hcp Al (P63/mmc, hexagonal), uniaxial [0001] strain of -1.6% by r2SCAN (remark: without LO-TO splitting) => highest phonon wavenumber at q = 0 (without LO–TO splitting) 357 cm⁻¹
AgAlO2 (I-42d, tetragonal) by BLYP => cell volume per atom 13.5 Å^3/atom; vs expt.: AgAlO2 (P63/mmc): volume 11.09 Å³/atom (diffraction)